Calculated properties

We ran r²SCAN+rVV10 on YZrNbN3 (#156) and found that its volume is 12.2 Å³ per atom.
When LiSrSb (Pnma) is measured, the volume is 27.29 Å³/atom (diffraction). When LiSrSb (#187) is calculated with DFT-LDA, the volume is 26.7 Å³ per atom.
When ζ-Ta4C3 (R-3m) is calculated with r2SCAN meta-GGA, the volume is 12.3 Å³ per atom.
Experimentally, CaZn2P2 (P-3m1) has a volume of 19.31 Å³/atom (diffraction). We ran r2SCAN meta-GGA on CaZn2P2 (#164) and found that its volume is 19.0 Å³ per atom.
We ran r²SCAN+rVV10 on LiCuZrS3 (#63) and found that its volume is 17.9 Å³ per atom.
We ran DFT (PBE) on MgPtSi (Pnma) and found that its volume is 16.3 Å³ per atom.
We ran r²SCAN+rVV10 on potassium auride (KAu) (#63) and found that its volume is 31.1 Å³ per atom.
When Pt3Tl2Pb (#191) is calculated with r2SCAN meta-GGA, the volume is 22.3 Å³ per atom.
We ran r²SCAN+rVV10 on ReAlSi (#12) and found that its volume is 13.4 Å³ per atom.
We ran r2SCAN meta-GGA on gallium(I) tetrachloroaluminate (GaAlCl4) (#52) and found that its volume is 27.7 Å³ per atom.
We ran r2SCAN meta-GGA on CsGaH3 (#166) and found that its volume is 22.9 Å³ per atom.
When NaRh2P2 (#139) is calculated with r2SCAN meta-GGA, the volume is 15.3 Å³ per atom.
We ran r2SCAN meta-GGA on TaNbB4 (#71) and found that its volume is 9.2 Å³ per atom.
When Mg2TiO4 (R3m) is calculated with r2SCAN meta-GGA, the volume is 10.7 Å³ per atom.
When ZrGe2TeF6 (#38) is calculated with r²SCAN+D4, the volume is 18.7 Å³ per atom.
When Ta3NiH4 (#123) is calculated with r2SCAN meta-GGA, the volume is 9.3 Å³ per atom.
We ran r2SCAN meta-GGA on TlSeH (P21/m) and found that its volume is 24.6 Å³ per atom.
We ran r²SCAN+rVV10 on BaBi2Sb (#123) and found that its volume is 32.4 Å³ per atom.
We ran r2SCAN meta-GGA on TbNi2As2 (#139) and found that its volume is 15.9 Å³ per atom.
When CaTaN2 (Fd-3m) is calculated with DFT (PBEsol), the volume is 11.8 Å³ per atom.
In experiments on Ag2HgI4 (I-4), the volume is 36.01 Å³/atom (diffraction). When Ag2HgI4 (P-4m2) is calculated with r²SCAN+rVV10, the volume is 35.1 Å³ per atom.
When LiVSe2 (#194) is calculated with r2SCAN meta-GGA, the volume is 17.9 Å³ per atom.
In the lab, Ti3Sb (Pm-3n) shows a volume of 17.76 Å³/atom (diffraction). We ran r2SCAN meta-GGA on A15 Ti3Sb and found that its volume is 17.9 Å³ per atom.
When LuTl (Pm-3m) is calculated with r2SCAN meta-GGA, the volume is 25.5 Å³ per atom.
We ran r²SCAN+rVV10 on Sr2CaAg2O5 (#71) and found that its volume is 14.5 Å³ per atom.
We ran r2SCAN meta-GGA on BaW2P2 (I4/mmm) and found that its volume is 20.9 Å³ per atom.
We ran r2SCAN meta-GGA on LiBi2TaO6 (#146) and found that its volume is 13.3 Å³ per atom.
When Li3PdHF2 (#160) is calculated with r2SCAN meta-GGA, the volume is 9.2 Å³ per atom.
When MgInP8 (#2) is calculated with r2SCAN meta-GGA, the volume is 20.0 Å³ per atom.
When Sn2TaS2 (#160) is calculated with vdW-DF-cx, the volume is 21.7 Å³ per atom.
When InAlSiO4 (#33) is calculated with r²SCANh, the volume is 15.1 Å³ per atom.
When gallium sesquitelluride (Ga2Te3) (#9) is calculated with r²SCAN+rVV10, the volume is 31.2 Å³ per atom.